First-principles data

## Ba2PdCu (space group Amm2)
r²SCAN results
volume per atom: 31.6 Å^3/atom

## Al2Ga2PSb2As (space group C2)
HSE06 results
volume per atom: 25.1 Å^3/atom

## CsAgHfF6 (space group P312)
PBEsol results
volume per atom: 21.7 Å^3/atom

## InS (space group Pnnm), biaxially strained by -0.5% in the (100) plane
r2SCAN+rVV10 results
volume per atom: 23.7 Å^3/atom
measured: unstrained InS (Pnnm): volume 23.29 Å³/atom (diffraction)

## MgCdSnS3 (space group Cm)
r²SCAN results
volume per atom: 20.9 Å^3/atom

## HfSrF6 (space group Fm-3m), starting from the Fm-3m structure
rev-vdW-DF2 results
volume per atom: 21.8 Å^3/atom
measured: HfSrF6 (P21/c): volume 15.94 Å³/atom (293 K, diffraction)

## KSbS2 (space group C2/c), -1.5% uniaxial strain parallel to [010]
PBEsol results
volume per atom: 28.4 Å^3/atom

## Bi2Te2Se (space group Immm)
PBEsol results
volume per atom: 32.9 Å^3/atom

## AcNaSbH (space group P-6m2)
r²SCAN results
volume per atom: 23.7 Å^3/atom

## HgMgO2 (space group R-3m), pressure: 16 GPa
MS0 results
volume per atom: 11.8 Å^3/atom

## RhCoTa (space group C2/m)
optB86b-vdW results
volume per atom: 13.8 Å^3/atom

## InBiS2 (space group C2/m)
r²SCAN results
volume per atom: 26.1 Å^3/atom